Relaxed structures from a DFT study of interstitial P in LaAlO3 (R-3c)

They can include metastable forms and reference structures, such as a clean host or a free molecule. Learned potentials proposed many of the starting structures, and made any amorphous part.

A periodic cell (Al16La16O48P, charge -3), relaxed in r2SCAN with forces of up to 0.16 eV/Å left:
81
Lattice="-5.3688 3.0997 8.7405 -5.3688 -3.0997 -8.7405 0 -6.1993 8.7405" pbc="T T T"
La -5.402 -3.175 -5.523
Al -5.361 -6.216 -4.305
Al -8.043 -1.543 -4.296
O -4.754 -2.344 -3.649
O -5.19 -4.699 -3.21
O -7.018 -2.523 -3.042
P -2.722 -1.577 -2.878
Al -5.432 -3.12 -2.163
La -5.348 -6.188 -1.125
La -8.072 -1.539 -1.117
O -6.626 -4.04 -1.003
O -4.012 -3.787 -1.038
O -5.493 -1.568 -1.034
La -2.692 -1.539 -0.558
Al -2.697 -4.658 -0.018
Al -8.05 -4.65 0.053
O -5.241 -7.736 1.024
O -9.454 -0.919 1.049
O -4.134 -5.279 1.053
O -7.887 -3.099 1.118
La -5.408 -3.128 1.107
O -6.768 -0.641 1.066
O -6.807 -5.534 1.167
O -2.534 -3.133 1.215
O -4.115 -0.854 1.227
O -1.38 -0.623 1.226
Al -5.392 -6.206 2.167
Al -8.037 -1.572 2.16
Al -2.68 -1.55 2.347
O -3.949 -6.835 3.07
O -8.226 -0.043 3.117
La -2.717 -4.581 3.21
La -5.281 -0.024 3.229
O -6.638 -7.143 3.276
O -5.482 -4.655 3.304
O -9.349 -2.459 3.255
O -3.981 -2.422 3.332
O -6.623 -2.202 3.283
O -1.292 -2.246 3.347
La -8.053 -4.655 3.384
O -2.78 -0.017 3.375
Al -5.377 -3.102 4.436
O -2.418 -5.58 5.097
O -6.323 0.282 5.098
O -7.826 -6.176 5.44
O -9.475 -4.058 5.445
La -5.149 -6.283 5.506
O -6.817 -3.698 5.467
La -2.694 -1.556 5.546
La -8.061 -1.326 5.492
O -4.148 -3.943 5.573
O -5.085 -1.674 5.632
O -4.05 0.961 5.567
O -1.353 -3.526 5.681
Al -8.053 -4.654 6.491
Al -2.671 -4.581 6.583
Al -5.321 -0.034 6.574
O -9.316 -5.549 7.63
O -6.653 -5.299 7.644
O -8.196 -3.121 7.65
La -5.363 -3.111 7.617
O -3.959 -5.489 7.699
O -1.292 -5.333 7.671
O -6.651 -0.882 7.664
O -3.947 -0.653 7.73
O -5.469 1.507 7.717
O -2.841 -3.11 7.768
Al -10.723 -6.201 8.722
Al -5.373 -6.177 8.733
La -8.056 -4.654 9.635
O -5.199 -4.605 9.778
O -6.777 -2.432 9.785
La -2.688 -4.597 9.864
O -4.085 -2.16 9.901
La -5.324 -0.024 9.852
Al -5.356 -3.077 10.907
O -6.608 -4.02 11.826
O -3.948 -3.782 12.016
O -5.548 -1.552 12.037
Al -8.047 -4.659 12.538
La -5.586 -3.252 14.243

A periodic cell (Al16La16O48P, charge -1), relaxed in r2SCAN with forces of up to 0.17 eV/Å left:
81
Lattice="-5.3688 3.0997 8.7405 -5.3688 -3.0997 -8.7405 0 -6.1993 8.7405" pbc="T T T"
La -5.426 -3.09 -5.496
Al -8.041 -1.57 -4.306
O -6.462 -2.282 -3.508
O -5.269 -4.669 -3.251
O -4.004 -2.223 -3.208
Al -5.351 -3.067 -2.21
O -6.735 -3.9 -1.164
La -5.411 -6.195 -1.08
O -5.49 -1.536 -1.075
O -4.04 -3.805 -1.024
La -8.026 -1.527 -0.988
La -2.74 -1.52 -0.974
Al -2.686 -4.648 0.014
Al -0.028 -0.036 -0.012
Al -8.046 -4.657 0.055
O -6.674 -5.484 0.958
O -9.44 -0.939 0.985
O -5.292 -7.759 1.068
La -5.399 -3.111 1.094
O -2.605 -3.078 1.111
O -4.072 -0.816 1.072
O -6.742 -0.712 1.142
O -4.038 -5.345 1.163
O -7.875 -3.133 1.195
O -1.384 -0.701 1.161
Al -5.459 -6.161 2.156
Al -8.119 -1.53 2.205
Al -2.724 -1.531 2.214
O -8.432 0.141 3.028
O -6.872 -6.966 3.124
La -5.398 -0.047 3.147
O -5.593 -4.568 3.246
O -9.451 -2.382 3.245
O -4.102 -2.365 3.206
O -4.257 -6.825 3.318
La -8.11 -4.692 3.31
La -2.761 -4.59 3.271
O -2.846 0.011 3.302
O -1.406 -2.259 3.354
O -6.786 -2.133 3.432
Al -2.916 -7.583 4.148
Al -0.042 -3.091 4.37
Al -5.411 -3.041 4.409
O -5.43 0.935 5.188
O -2.76 -5.979 5.284
O -9.418 -3.981 5.388
O -4.07 -3.853 5.42
O -7.922 -6.214 5.492
La -5.391 -6.176 5.48
O -6.738 -3.811 5.545
La -8.15 -1.71 5.513
La -2.647 -1.567 5.474
P -7.023 0.694 5.492
O -1.34 -3.777 5.568
O -5.172 -1.571 5.586
O -3.402 0.565 5.897
Al -2.763 -4.615 6.543
Al -8.091 -4.689 6.564
Al -5.133 -0.072 6.707
O -9.456 -5.476 7.593
O -4.087 -5.476 7.587
O -8.238 -3.111 7.647
O -1.418 -5.413 7.673
O -6.761 -5.345 7.736
La -5.394 -3.073 7.677
O -2.827 -3.11 7.685
O -6.615 -0.944 7.744
O -5.462 1.503 7.693
O -4.053 -0.777 7.94
Al -5.401 -6.18 8.739
La -8.104 -4.627 9.78
O -6.722 -2.405 9.783
O -5.26 -4.651 9.852
La -2.723 -4.632 9.853
La -5.416 -0.023 9.853
O -3.978 -2.318 10.005
Al -5.421 -3.108 10.966
O -6.88 -3.861 11.85
O -5.567 -1.532 12.032
O -4.123 -3.825 12.188
La -5.523 -2.983 14.231

A periodic cell (Al16La16O48P, charge +1), relaxed in r2SCAN with forces of up to 0.39 eV/Å left:
81
Lattice="-5.3688 3.0997 8.7405 -5.3688 -3.0997 -8.7405 0 -6.1993 8.7405" pbc="T T T"
La -5.371 -3.097 -5.448
Al -8.037 -1.57 -4.376
O -5.29 -4.595 -3.324
O -4.084 -2.173 -3.291
O -6.791 -2.396 -3.231
Al -5.393 -3.09 -2.206
La -2.249 -1.285 -1.474
O -3.897 -3.852 -1.19
La -5.367 -6.18 -1.081
O -6.634 -4.02 -1.057
La -8.048 -1.553 -1.098
O -5.563 -1.546 -1.104
P -3.942 -2.393 0.052
O -5.295 -7.684 1.015
O -8.145 -3.052 1.036
O -2.591 -3.042 1.001
O -4.123 -5.281 1.095
O -6.814 -0.666 1.111
O -1.417 -0.625 1.071
O -6.863 -5.517 1.193
O -9.497 -0.782 1.189
O -4.119 -0.8 1.219
La -5.825 -3.342 1.445
Al -5.37 -6.252 2.2
Al -8.133 -1.505 2.214
Al -2.66 -1.514 2.243
O -3.948 -6.924 3.194
O -1.27 -2.29 3.189
O -6.624 -7.146 3.285
La -2.707 -4.644 3.265
O -3.958 -2.483 3.287
O -9.356 -2.445 3.299
O -6.729 -2.249 3.334
O -2.759 -0.051 3.345
O -8.167 -0.027 3.328
La -5.382 -0.016 3.282
La -8.145 -4.692 3.352
O -5.487 -4.733 3.404
Al -5.363 -3.107 4.442
Al -0.017 -3.081 4.375
O -2.572 -6.105 5.319
O -7.978 -6.152 5.395
O -1.432 -3.7 5.448
O -5.255 -1.522 5.404
O -6.701 0.694 5.405
O -4.073 0.901 5.447
La -5.362 -6.217 5.491
O -9.478 -3.928 5.529
O -4.112 -3.93 5.543
O -6.789 -3.733 5.501
La -8.042 -1.533 5.452
La -2.68 -1.545 5.464
Al -2.684 -4.589 6.533
Al -5.299 -0.049 6.53
Al -8.04 -4.644 6.577
O -1.197 -5.326 7.544
O -3.923 -0.765 7.548
O -3.924 -5.559 7.643
O -6.629 -5.359 7.598
La -5.358 -3.123 7.647
O -6.6 -0.919 7.639
O -9.285 -5.555 7.663
O -8.135 -3.155 7.719
O -2.756 -3.16 7.714
O -5.309 1.491 7.711
Al -5.389 -6.192 8.728
Al -8.02 -1.631 8.728
Al -2.744 -1.594 8.713
Al -10.685 -6.161 8.766
La -8.056 -4.662 9.828
La -2.697 -4.67 9.821
O -5.298 -4.621 9.764
O -4.147 -2.209 9.806
La -5.358 0.007 9.823
O -6.803 -2.356 9.906
Al -5.383 -3.112 10.904
O -6.638 -4.017 11.975
O -3.946 -3.827 11.952
O -5.434 -1.606 12.091
Al -8.061 -4.646 13.03
La -5.271 -3.067 14.133

A periodic cell (Al16La16O48P, charge +3), relaxed in r2SCAN with forces of up to 0.31 eV/Å left:
81
Lattice="-5.3688 3.0997 8.7405 -5.3688 -3.0997 -8.7405 0 -6.1993 8.7405" pbc="T T T"
La -5.763 -3.289 -5.187
Al -2.65 -1.54 -4.285
O -5.281 -4.649 -3.283
O -6.762 -2.353 -3.2
O -4.031 -2.212 -3.15
Al -5.358 -3.108 -2.116
La -5.339 -6.182 -1.118
O -6.689 -4.019 -1.126
O -4.028 -3.859 -1.055
La -2.671 -1.584 -1.058
La -8.02 -1.541 -1.103
O -5.47 -1.637 -0.974
Al -8.028 -4.657 0.024
Al -2.682 -4.572 -0.014
Al -5.29 -0.069 -0.009
Al -0.034 -0.029 -0.015
O -2.647 -3.064 1.046
O -7.977 -3.008 0.99
O -6.676 -5.494 1.087
O -3.975 -5.436 1.149
La -5.346 -3.118 1.105
O -1.427 -0.688 1.132
O -6.783 -0.596 1.136
O -4.096 -0.831 1.169
O -5.226 -7.889 1.282
O -9.535 -0.678 1.382
Al -5.399 -6.185 2.208
Al -8.01 -1.639 2.202
Al -2.736 -1.594 2.181
O -4.116 -7.256 3.245
O -6.738 -7.078 3.262
La -8.038 -4.686 3.305
La -2.642 -4.635 3.267
O -9.333 -2.519 3.261
O -3.988 -2.481 3.265
O -1.332 -2.367 3.272
O -6.652 -2.258 3.251
O -8.389 -0.034 3.319
La -5.345 0.006 3.272
O -5.373 -4.753 3.352
O -2.8 -0.088 3.395
Al -5.362 -3.12 4.359
O -2.607 -6.137 5.343
O -8.007 -6.173 5.419
O -6.768 -3.787 5.409
O -5.283 -1.527 5.426
O -6.723 0.737 5.444
La -5.356 -6.213 5.494
O -9.461 -3.952 5.514
O -4.076 -3.911 5.533
O -1.39 -3.758 5.531
La -8.048 -1.584 5.494
La -2.745 -1.617 5.538
O -4.06 0.88 5.543
Al -8.053 -4.663 6.474
Al -2.664 -4.676 6.57
Al -5.361 0.014 6.565
O -6.543 -5.418 7.48
O -8.089 -3.018 7.533
La -5.237 -3.006 7.529
O -3.909 -5.64 7.615
O -6.697 -0.8 7.599
O -4.005 -0.795 7.643
O -9.29 -5.515 7.714
O -1.245 -5.363 7.655
O -2.787 -3.17 7.741
O -5.374 1.504 7.772
La -7.424 -4.312 9.342
O -5.125 -4.575 9.731
La -2.7 -4.662 9.837
O -6.607 -2.184 9.839
La -5.365 -0.038 9.857
O -3.972 -2.183 9.962
P -9.14 -5.351 10.797
Al -5.29 -3.068 10.983
O -6.729 -4.017 11.906
O -4.027 -3.889 12.039
O -5.461 -1.641 12.144
Al -2.737 -4.633 13.149
Al -5.357 -0.065 13.138
La -5.35 -3.1 14.221

A periodic cell (Al16La16O48P, charge +5), relaxed in r2SCAN with forces of up to 0.31 eV/Å left:
81
Lattice="-5.3688 3.0997 8.7405 -5.3688 -3.0997 -8.7405 0 -6.1993 8.7405" pbc="T T T"
La -5.576 -3.081 -5.445
O -5.244 -4.592 -3.346
O -6.676 -2.298 -3.272
O -4.039 -2.119 -3.088
Al -5.374 -3.052 -2.144
O -6.703 -3.966 -1.179
La -5.412 -6.186 -1.096
La -8.039 -1.56 -1.147
O -4.033 -3.8 -1.041
La -2.681 -1.517 -1.03
O -5.593 -1.526 -0.891
Al -8.006 -4.622 0.018
O -9.409 -1.002 0.849
O -6.672 -5.521 1.002
O -7.706 -3.079 1.11
La -5.284 -3.143 1.058
O -2.552 -3.138 1.062
O -3.982 -0.828 1.075
O -1.302 -0.786 1.094
O -5.243 -7.794 1.166
O -4.014 -5.353 1.154
O -6.837 -0.321 1.631
Al -8.315 -1.731 2.047
Al -2.587 -1.64 2.118
Al -5.375 -6.141 2.211
O -9.447 -2.581 3.122
O -5.602 -4.442 3.22
O -4.002 -2.361 3.215
O -8.678 0.004 3.174
P -7.161 0.022 3.228
O -6.705 -6.944 3.265
La -8.045 -4.699 3.289
La -2.681 -4.581 3.27
O -1.339 -2.332 3.299
La -4.671 0.003 3.306
O -2.548 0.013 3.281
O -4.066 -6.702 3.433
O -6.907 -1.615 3.452
Al -7.957 -7.633 4.441
Al -2.922 -7.546 4.502
Al -5.254 -3.088 4.461
O -6.918 0.358 4.841
O -3.969 -4.012 5.381
O -9.384 -3.932 5.392
O -2.344 -6.203 5.457
O -7.918 -6.143 5.5
La -5.426 -6.117 5.523
O -6.689 -3.721 5.51
O -5.077 -1.559 5.492
La -2.556 -1.613 5.545
O -3.976 0.846 5.499
O -1.305 -3.765 5.557
La -8.197 -1.659 5.626
Al -2.639 -4.661 6.549
Al -8.046 -4.626 6.554
Al -5.253 -0.08 6.587
O -5.61 1.546 7.429
O -3.994 -5.541 7.526
O -6.708 -0.847 7.517
O -9.411 -5.472 7.589
O -8.2 -3.087 7.64
O -1.336 -5.314 7.741
La -5.335 -3.094 7.657
O -2.838 -3.091 7.653
O -6.705 -5.325 7.764
O -3.989 -0.645 7.777
Al -5.271 -6.101 8.74
Al -8.045 -1.548 8.731
Al -5.379 3.065 8.701
La -8.212 -4.52 9.643
O -5.054 -4.594 9.783
La -2.565 -4.583 9.762
O -6.69 -2.451 9.774
La -5.435 -0.071 9.781
O -3.965 -2.161 9.936
Al -5.262 -3.103 10.843
O -6.895 -4.539 11.779
O -4.004 -3.822 12.094
O -5.616 -1.742 12.074
Al -5.379 -0.042 13.088
La -5.279 -3.035 14.238

A periodic cell (Al16La16O48P, atomic moments summing to 0.7 μB), relaxed in r2SCAN with forces of up to 0.14 eV/Å left:
81
Lattice="-5.3688 3.0997 8.7405 -5.3688 -3.0997 -8.7405 0 -6.1993 8.7405" pbc="T T T"
La -5.437 -3.094 -5.491
Al -8.051 -1.568 -4.307
O -6.49 -2.286 -3.489
O -5.297 -4.684 -3.243
O -4.015 -2.244 -3.25
Al -5.359 -3.066 -2.207
O -6.759 -3.867 -1.163
La -5.407 -6.191 -1.072
O -5.468 -1.517 -1.087
O -4.066 -3.807 -1.025
La -8.007 -1.521 -0.988
La -2.769 -1.47 -0.929
Al -2.69 -4.629 -0.012
Al -0.019 -0.029 -0.004
Al -8.044 -4.658 0.056
O -6.653 -5.473 0.941
O -9.412 -0.904 0.989
O -5.3 -7.761 1.09
La -5.398 -3.111 1.094
O -2.605 -3.079 1.1
O -4.062 -0.794 1.08
O -4.01 -5.364 1.162
O -7.889 -3.136 1.205
O -6.725 -0.732 1.15
O -1.366 -0.726 1.162
Al -5.46 -6.155 2.154
Al -8.11 -1.525 2.207
Al -2.717 -1.538 2.218
O -6.893 -6.944 3.128
La -5.37 -0.066 3.141
O -8.398 0.149 3.059
O -5.599 -4.556 3.223
O -9.466 -2.36 3.241
O -4.106 -2.361 3.195
O -4.284 -6.808 3.338
La -8.102 -4.688 3.299
La -2.752 -4.595 3.265
O -2.828 0.009 3.299
O -1.415 -2.278 3.356
O -6.791 -2.135 3.446
Al -2.957 -7.588 4.131
Al -5.399 -3.05 4.402
Al -0.051 -3.102 4.358
O -5.552 0.935 5.198
O -2.709 -6.079 5.339
O -9.401 -3.979 5.374
O -4.036 -3.906 5.375
O -7.939 -6.217 5.509
La -5.41 -6.17 5.49
La -8.197 -1.772 5.477
La -2.628 -1.577 5.472
O -6.712 -3.824 5.551
O -1.325 -3.821 5.557
O -5.139 -1.576 5.581
P -7.079 0.646 5.563
O -3.469 0.576 5.876
Al -2.747 -4.631 6.544
Al -8.075 -4.682 6.571
Al -5.063 -0.06 6.702
O -9.461 -5.439 7.599
O -4.096 -5.444 7.597
O -8.221 -3.096 7.632
O -6.669 -0.861 7.623
O -6.77 -5.351 7.749
O -1.418 -5.41 7.695
La -5.385 -3.072 7.669
O -2.811 -3.097 7.657
O -5.424 1.519 7.678
O -4.075 -0.798 7.966
Al -5.405 -6.169 8.748
O -6.675 -2.361 9.734
La -8.102 -4.621 9.771
O -5.281 -4.654 9.871
La -2.723 -4.628 9.852
La -5.41 -0.001 9.858
O -3.941 -2.361 10.019
Al -5.419 -3.114 10.97
O -6.912 -3.854 11.868
O -5.55 -1.538 12.019
O -4.16 -3.857 12.225
La -5.45 -2.952 14.26

A periodic cell (Al16La16O48P, charge +2, atomic moments summing to 0.7 μB), relaxed in r2SCAN with forces of up to 0.41 eV/Å left:
81
Lattice="-5.3688 3.0997 8.7405 -5.3688 -3.0997 -8.7405 0 -6.1993 8.7405" pbc="T T T"
La -5.357 -3.103 -5.462
O -5.292 -4.599 -3.309
O -4.104 -2.179 -3.328
O -6.803 -2.361 -3.182
Al -5.396 -3.095 -2.235
La -2.328 -1.298 -1.402
O -3.848 -3.712 -1.169
La -5.377 -6.191 -1.087
La -8.06 -1.564 -1.085
O -5.359 -1.589 -1.054
O -6.607 -3.998 -1.031
P -4.064 -2.465 0.093
O -2.603 -2.962 0.887
O -5.283 -7.668 0.991
O -8.187 -3.059 1.042
O -4.131 -5.242 1.086
O -4.05 -0.85 1.088
O -6.777 -0.709 1.105
O -1.393 -0.603 1.095
O -6.878 -5.533 1.204
O -9.474 -0.762 1.177
La -5.9 -3.386 1.511
Al -5.361 -6.263 2.2
Al -8.134 -1.5 2.214
Al -2.651 -1.509 2.229
O -3.926 -6.92 3.176
O -3.985 -2.484 3.235
O -1.29 -2.315 3.178
O -6.61 -7.17 3.287
La -2.703 -4.651 3.278
O -9.375 -2.417 3.296
O -2.784 -0.059 3.345
O -8.135 -0.021 3.322
La -5.384 -0.009 3.287
O -5.49 -4.754 3.429
La -8.182 -4.697 3.373
O -6.758 -2.257 3.368
Al -5.362 -3.1 4.45
Al -0.018 -3.083 4.374
Al -2.673 1.532 4.367
O -2.583 -6.122 5.346
O -7.98 -6.142 5.379
O -1.419 -3.714 5.444
La -8.032 -1.545 5.444
O -5.255 -1.5 5.382
O -4.089 0.92 5.449
La -5.367 -6.204 5.469
O -9.464 -3.917 5.522
O -4.086 -3.901 5.525
O -6.769 -3.735 5.531
La -2.688 -1.547 5.462
O -6.732 0.713 5.455
Al -2.676 -4.589 6.527
Al -5.315 -0.037 6.535
Al -8.043 -4.649 6.578
O -1.208 -5.357 7.537
O -3.915 -0.759 7.531
O -9.29 -5.568 7.647
O -3.933 -5.517 7.631
O -6.635 -5.421 7.589
La -5.348 -3.125 7.641
O -6.588 -0.952 7.636
O -8.154 -3.15 7.723
O -2.726 -3.15 7.704
O -5.345 1.492 7.714
Al -5.378 -6.174 8.729
Al -8 -1.635 8.729
Al -2.749 -1.592 8.704
Al -10.687 -6.164 8.759
La -8.05 -4.673 9.834
O -5.306 -4.639 9.777
La -2.686 -4.65 9.831
O -4.16 -2.224 9.781
La -5.348 0.003 9.822
O -6.815 -2.341 9.932
Al -5.384 -3.113 10.908
O -3.936 -3.828 11.94
O -6.62 -4.016 12
O -5.414 -1.603 12.086
Al -8.055 -4.645 13.043
La -5.285 -3.07 14.141

A periodic cell (Al16La16O48P, charge +3), relaxed in r2SCAN with forces of up to 0.19 eV/Å left:
81
Lattice="-5.3688 3.0997 8.7405 -5.3688 -3.0997 -8.7405 0 -6.1993 8.7405" pbc="T T T"
La -5.333 -3.15 -5.454
O -6.718 -2.335 -3.393
O -5.339 -4.599 -3.233
O -4.005 -2.276 -3.226
Al -5.396 -3.075 -2.179
La -5.328 -6.213 -1.162
O -6.746 -3.924 -1.093
La -2.684 -1.561 -1.11
La -8.064 -1.532 -1.098
O -5.498 -1.542 -1.124
O -4.034 -3.797 -1.028
Al -5.379 -0.035 -0.033
O -6.636 -5.784 0.898
O -9.345 -0.962 0.946
La -5.362 -3.045 1.04
O -4.011 -0.863 0.992
O -4.925 -7.816 1.068
O -2.507 -3.056 1.091
O -6.665 -0.762 1.131
O -3.936 -5.254 1.173
O -7.865 -3.21 1.233
O -1.31 -0.638 1.203
Al -4.862 -6.394 2.063
Al -8.039 -1.503 2.162
Al -2.715 -1.547 2.201
P -7.038 -5.774 2.422
O -6.638 -7.204 2.958
O -5.786 -4.938 3.026
O -4.154 -2.48 3.158
O -8.163 0.08 3.198
La -2.6 -4.59 3.308
O -9.551 -2.175 3.257
La -5.396 0.046 3.308
O -2.921 0.001 3.29
O -6.781 -2.183 3.435
O -1.46 -2.207 3.393
O -3.966 -6.82 3.462
La -8.405 -4.124 3.642
Al -0.172 -2.984 4.434
Al -2.786 1.553 4.402
Al -5.402 -2.957 4.464
O -7.871 -6.118 5.349
O -4.122 -4.041 5.296
O -6.701 0.689 5.383
La -5.361 -6.203 5.52
O -2.506 -6.212 5.544
O -1.434 -3.761 5.509
O -6.75 -3.728 5.528
O -5.174 -1.502 5.519
La -2.702 -1.479 5.501
O -9.54 -3.83 5.58
La -8.077 -1.396 5.568
O -4.034 0.912 5.585
Al -2.71 -4.621 6.54
Al -8.036 -4.647 6.605
Al -5.375 0.049 6.58
O -9.368 -5.573 7.522
O -4.037 -5.484 7.589
O -2.911 -3.035 7.567
O -6.726 -0.829 7.582
O -5.594 1.594 7.639
O -6.692 -5.367 7.681
O -8.157 -3.115 7.703
La -5.386 -3.045 7.677
O -1.327 -5.248 7.764
O -4.056 -0.583 7.758
Al -10.691 -6.196 8.737
Al -2.787 -1.507 8.709
Al -8.017 -1.528 8.76
La -2.851 -4.859 9.684
La -7.841 -4.697 9.797
O -5.281 -4.692 9.84
O -6.666 -2.372 9.792
O -4.053 -2.28 9.821
La -5.39 0.027 9.814
Al -5.318 -3.057 10.945
O -6.69 -3.878 11.985
O -4.065 -3.813 12.097
O -5.475 -1.439 12.051
Al -8.02 -4.619 13.121
La -5.401 -3.098 14.227

A periodic cell (Al16La16O48P, charge +3), relaxed in r2SCAN with forces of up to 0.20 eV/Å left:
81
Lattice="-5.3688 3.0997 8.7405 -5.3688 -3.0997 -8.7405 0 -6.1993 8.7405" pbc="T T T"
La -5.45 -3.085 -5.472
O -5.226 -4.624 -3.302
O -6.623 -2.304 -3.302
O -3.993 -2.22 -3.11
Al -5.367 -3.065 -2.143
O -6.746 -3.966 -1.195
La -5.441 -6.159 -1.133
La -8.075 -1.548 -1.086
O -4.077 -3.776 -0.995
La -2.68 -1.536 -1.027
O -5.599 -1.535 -0.926
Al -8.05 -4.633 0.025
Al -2.689 -4.585 -0.032
Al -0.036 -0.03 -0.005
O -6.683 -5.492 0.998
O -7.797 -3.044 1.043
O -9.467 -0.943 1.05
O -5.296 -7.767 1.131
La -5.319 -3.125 1.117
O -2.568 -3.103 1.08
O -4.08 -0.85 1.149
O -1.374 -0.732 1.081
O -4.019 -5.355 1.156
O -6.958 -0.276 1.223
Al -2.595 -1.603 2.15
Al -5.404 -6.175 2.217
Al -8.179 -1.71 2.163
P -6.821 0.442 2.661
O -6.759 -6.956 3.225
O -5.526 -4.601 3.245
O -9.378 -2.504 3.226
O -8.266 0.038 3.222
La -8.045 -4.7 3.295
La -2.705 -4.64 3.289
O -3.912 -2.481 3.287
O -1.274 -2.308 3.279
O -6.676 -2.118 3.293
O -2.495 0.007 3.28
O -4.112 -6.88 3.439
La -4.702 -0.306 3.725
Al -7.963 -7.683 4.415
Al -5.374 -3.153 4.394
Al -2.809 -7.666 4.52
O -6.666 0.71 5.27
O -2.431 -6.16 5.4
O -9.426 -3.981 5.394
O -4.049 -4.024 5.424
O -7.937 -6.173 5.467
La -5.407 -6.167 5.513
O -6.754 -3.769 5.46
O -1.354 -3.748 5.535
La -8.042 -1.561 5.482
O -5.188 -1.632 5.594
La -2.541 -1.623 5.562
O -3.897 0.82 5.631
Al -8.056 -4.629 6.489
Al -2.678 -4.67 6.557
Al -5.376 0.008 6.624
O -6.771 -0.789 7.546
O -3.98 -5.586 7.569
O -9.405 -5.484 7.598
La -5.356 -3.088 7.64
O -8.229 -3.029 7.558
O -5.529 1.577 7.596
O -6.692 -5.279 7.659
O -1.335 -5.314 7.704
O -2.845 -3.095 7.652
O -4.068 -0.682 7.798
Al -5.319 -6.118 8.743
La -8.332 -4.4 9.485
O -5.135 -4.571 9.739
O -6.682 -2.369 9.698
La -2.656 -4.643 9.834
La -5.41 -0.044 9.829
O -3.965 -2.193 9.977
Al -5.317 -3.118 10.859
O -6.971 -4.162 11.6
O -4.09 -3.899 12.127
O -5.601 -1.705 12.065
Al -5.363 -0.042 13.101
La -5.316 -3.104 14.239

A periodic cell (Al16La16O48P, charge +2, atomic moments summing to 0.8 μB), relaxed in r2SCAN with forces of up to 0.35 eV/Å left:
81
Lattice="-5.3688 3.0997 8.7405 -5.3688 -3.0997 -8.7405 0 -6.1993 8.7405" pbc="T T T"
La -5.343 -3.236 -5.554
O -5.269 -4.633 -3.342
O -6.76 -2.449 -3.305
O -3.92 -2.382 -3.216
Al -5.367 -3.17 -2.159
O -6.699 -3.98 -1.161
La -5.382 -6.173 -1.107
O -4.055 -3.868 -1.061
O -5.461 -1.575 -1.081
La -8.038 -1.55 -1.116
La -2.673 -1.548 -1.105
Al -5.363 -9.271 -0.025
Al -7.995 -4.603 0.018
Al -2.733 -4.608 0.015
Al -5.348 0.001 0.03
O -5.288 -7.631 0.91
O -7.944 -2.989 0.982
O -2.583 -2.997 0.995
O -6.702 -5.357 1.123
La -5.362 -3.079 1.071
O -4.016 -0.76 1.061
O -9.392 -0.722 1.115
O -6.702 -0.638 1.125
O -4.026 -5.26 1.193
O -1.33 -0.629 1.18
Al -5.362 -6.176 2.101
Al -8.02 -1.541 2.17
Al -2.697 -1.536 2.174
O -6.727 -7.156 3.107
O -3.966 -7.082 3.134
O -4.005 -2.464 3.191
O -9.4 -2.413 3.182
La -8.03 -4.654 3.273
La -2.673 -4.652 3.264
O -6.714 -2.375 3.267
O -1.329 -2.307 3.263
La -5.365 0.031 3.255
O -5.438 -4.745 3.408
O -8.05 -0.087 3.356
O -2.842 -0.067 3.35
Al -5.349 -3.033 4.301
Al -7.965 1.524 4.329
Al -2.739 1.535 4.343
Al -10.733 -3.108 4.373
La -5.349 -6.793 5.027
O -2.661 -6.129 5.336
O -5.273 -1.416 5.331
O -7.892 -6.123 5.366
O -9.356 -3.857 5.442
O -1.375 -3.755 5.523
La -8.053 -1.513 5.461
La -2.683 -1.523 5.456
O -6.667 0.859 5.465
O -4.094 -3.79 5.571
O -4.02 0.95 5.551
O -6.625 -3.69 5.669
P -5.43 -4.716 6.42
Al -5.356 0.076 6.522
Al -8.131 -4.632 6.562
Al -2.642 -4.635 6.561
O -9.369 -5.557 7.551
O -4.058 -5.454 7.566
O -1.357 -5.461 7.606
O -6.654 -5.286 7.64
O -6.757 -0.794 7.551
O -3.992 -0.708 7.634
O -8.193 -3.13 7.747
O -2.73 -3.137 7.767
O -5.451 1.506 7.755
La -5.33 -2.67 7.964
La -8.051 -4.622 9.822
O -5.254 -4.559 9.782
La -2.681 -4.635 9.818
O -6.728 -2.258 9.882
O -4.013 -2.138 9.947
La -5.369 0.109 9.877
Al -5.355 -3.081 10.982
O -6.686 -3.969 11.936
O -4.013 -3.846 12.021
O -5.462 -1.601 12.128
La -5.376 -3.091 14.193
